First-principles data

compound & space group & lab value & functional & remark & result \\
\hline
Pm-3m KMgF₃(100)/Fm-3m LiF(100) & - & - & r²SCAN+rVV10 & - & work of separation 1.14 J/m²; shortest distance across 2.01 Å; interface dipole 0.0217 eV \\
P63mc ZnO(0001)B on R3m MoS2(0001), fit 2 & - & - & r²SCAN+rVV10 & - & work of separation 0.666 J/m²; shortest distance across 2.26 Å; interface dipole 0.243 eV \\
P63/mmc BN(0001) on C2/m In2Ge2O7(110), fit 2 & - & - & r²SCAN+rVV10 with HSE06 band edges & - & valence offset (film less substrate) 2.08 eV; conduction offset (film less substrate) 3.72 eV \\
HoPtAl & P-62m & - & r2SCAN & - & volume 19.3 Å³ per atom \\
F-43m BN(110)/I4/mmm Bi₂O₂Se(112) & - & - & r²SCAN+rVV10 & - & work of separation 0.386 J/m²; shortest distance across 2.31 Å; interface dipole 0.732 eV \\
Fm-3m Ag(100) on Fm-3m KCl(100) & - & - & r²SCAN+rVV10 with HSE06 band edges & this method failed a lab check: a barrier's change between two metals on one substrate & electron barrier 2.57 eV; hole barrier 4.02 eV \\
P6₃/mmc Ti(10-10)/Pnma SrSnO₃(010) & - & - & r²SCAN+rVV10 & - & shortest distance across 1.88 Å; interface dipole 0.663 eV \\
BCoRe₂Si₂Ta₃ & P-62m & - & r2SCAN & - & density 14.13 g/cm³; energy above competing phases 103 meV/atom; cohesive energy 7.11 eV/atom; states at Fermi level 0.40 per eV per atom \\
I4/mmm In(101)/R-3m CuAlO₂(01-12) & - & - & r²SCAN+rVV10 & - & shortest distance across 2.57 Å; interface dipole 0.366 eV \\
C2/m As₂Te₃(001)/Pmn2₁ Cu₃AsS₄(010) & - & - & r²SCAN+rVV10 & - & work of separation 0.318 J/m²; shortest distance across 2.46 Å; interface dipole -0.182 eV \\
interface of PbTiO₃ with CaSnO₃, strained to NaNbO₃ (001) & - & - & a dielectric-dependent hybrid+SOC & this method failed a lab check: barrier for electrons & electron barrier from the first layer into the second 0.946 eV \\
BNiTa & P-62m & - & r2SCAN & - & formation energy -0.60 eV per atom \\
CsK₂Nb₂O₈Y & P-3m1 & - & r2SCAN & - & theoretical least direct gap 4.96 eV \\
BeTe(110)–TaSi₂ interface & - & - & r2SCAN & - & interface energy 1.53 J/m² \\
P6₃/mmc GaSe(0001) covered by P6₃/mmc MoSe₂(0001) & - & - & r²SCAN+rVV10 with HSE06 band edges & - & valence offset (film less substrate) 0.158 eV; conduction offset (film less substrate) -0.234 eV \\
Cc Cu₂SiS₃(010) covered by I-42d CuAlS₂(110) & - & - & r²SCAN+rVV10 with HSE06 band edges & - & valence offset (film less substrate) -0.701 eV; conduction offset (film less substrate) -0.0713 eV \\
P3₁21 GeO₂(10-11) covered by Pnma SrV₂O₆(001) & - & - & r²SCAN+rVV10 with HSE06 band edges & - & valence offset (film less substrate) 0.876 eV; conduction offset (film less substrate) -0.351 eV \\
In₂AsP(110)–ZrGe₂ interface & - & - & r2SCAN & - & interface energy 0.574 J/m² \\
CoZr₂ & I4/mcm & formation enthalpy -0.274 eV per atom (by direct synthesis calorimetry) & r2SCAN & - & formation energy -0.17 eV per atom \\
P4/mmm MnPt(101) on top of P6₃mc AlN(11-20) & - & - & r²SCAN+rVV10 with HSE06 band edges & this method failed a lab check: a barrier's change between two metals on one substrate & electron barrier 2.88 eV; hole barrier 2.77 eV \\
W(110) coating on TaN-terminated Ta₂N(10−11) (ε-Fe2N type) & - & - & r²SCAN+rVV10 & - & work of separation 3.83 J/m²; work of adhesion (at most twice the metal's surface energy) 3.83 J/m²; contact angle 91.1 degrees; spacing 1.59 Å \\
Fm-3m ThO2(110) on Fd-3m La2Zr2O7(110) & - & - & r²SCAN+rVV10 & - & work of separation 1.69 J/m²; shortest distance across 2.12 Å; interface dipole -0.752 eV \\
PtSeS/PtTeS bilayer & - & - & HSE06 with r²SCAN's spin-orbit shift & - & theoretical lower sheet's gap 1.23 eV; theoretical upper sheet's gap 2.11 eV \\
Pm-3m Ca3PN(110) on R-3c AlF3(10-14) & - & - & r²SCAN+rVV10 & - & work of separation 1.06 J/m²; shortest distance across 2.26 Å; interface dipole -3.52 eV \\
CuPd(110) coating on CuAlO₂(01−12) (delafossite type) & - & - & r²SCAN+rVV10 & this method failed a lab check: a work of adhesion's change between two substrates & work of separation 1.36 J/m²; work of adhesion (at most twice the metal's surface energy) 1.36 J/m²; contact angle 108 degrees \\
P4/mmm Sr₂Nb₅O₉(001)/Fm-3m NaBr(100), lattice match 2 & - & - & r²SCAN+rVV10 & this method failed a lab check: work of separation & work of separation 0.438 J/m² \\
AlGa₇Sb₈ & F-43m & - & HSE06 & - & least vertical distance from the electrons' band to the next, near its edge, in HSE06, up to 5 eV 0.03 eV \\
zirconium in copper at 500 K & - & - & r2SCAN & - & free energy of segregation to grain boundaries -1.06 eV; segregation energy at the deepest site -1.22 eV; volume added per dissolved atom 11.8 Å³ \\
GaInO₆Te & P321 & - & r²SCAN+rVV10 & - & density 6.72 g/cm³; energy above competing phases 71 meV/atom; cohesive energy 4.44 eV/atom \\
R-3m B(01-12) covered by P6₃mc GaN(10-10) & - & - & r²SCAN+rVV10 with HSE06 band edges & - & valence offset (film less substrate) -1.80 eV; conduction offset (film less substrate) -0.657 eV \\
R-3m Ca₂PI(10-14) covered by Fm-3m NaCl(100) & - & - & r²SCAN+rVV10 with HSE06 band edges & - & valence offset (film less substrate) -3.80 eV; conduction offset (film less substrate) 0.558 eV \\
Fm-3m CaF2(110) on Pnnm CaBr2(110) & - & - & r²SCAN+rVV10 & - & work of separation 0.157 J/m²; shortest distance across 2.98 Å; interface dipole -0.237 eV \\